| Crystal | Space group | System | Theory | Remark | Result | measured |
|---|---|---|---|---|---|---|
| Ta2ZrCN2 | Cm, #8 | - | SCAN | doubtful: it includes the strain energy of another functional's geometry | formation energy -1.04 eV/atom | - |
| RuPdPt2Ge4 | Pm, #6 | - | SevenNet-0 (machine-learned potential) | - | lowest optical phonon at the zone centre (negative if imaginary) 44.43 cm⁻¹ | - |
| K2AgAs | P6_3/mmc, #194 | - | PET-MAD-S 1.6 (machine-learned potential) | without LO-TO splitting | highest zone-center phonon 149 cm-1 | - |
| Ca2ZrTiO6 | Amm2 | - | rigid-ion Morse (force field) | doubtful: it relaxed to a cell whose proportions differ from the given one's by over 8%; without LO-TO splitting | highest zone-center phonon 1024 cm-1 | - |
| Ni2GeSi | Pmc2_1, #26 | - | DFT (PBE) | - | density of states within about 0.2 eV of the Fermi level 0.305 states/eV per atom | - |
| Cd4SSeTe2 | Pm, #6 | at 1 GPa | DFT (LDA) | - | volume 29.1 Å³/atom | - |
| Ag3Sb | P6_3/mmc, #194 | - | PBE+D3(BJ) | - | volume 20.7 Å³/atom | Ag3Sb (Pmm2): volume 18.93 Å³/atom (diffraction) |
| MoNbS4 | Cmmm | - | PET-OMAD-S (machine-learned potential) | - | volume 18.7 Å³/atom | - |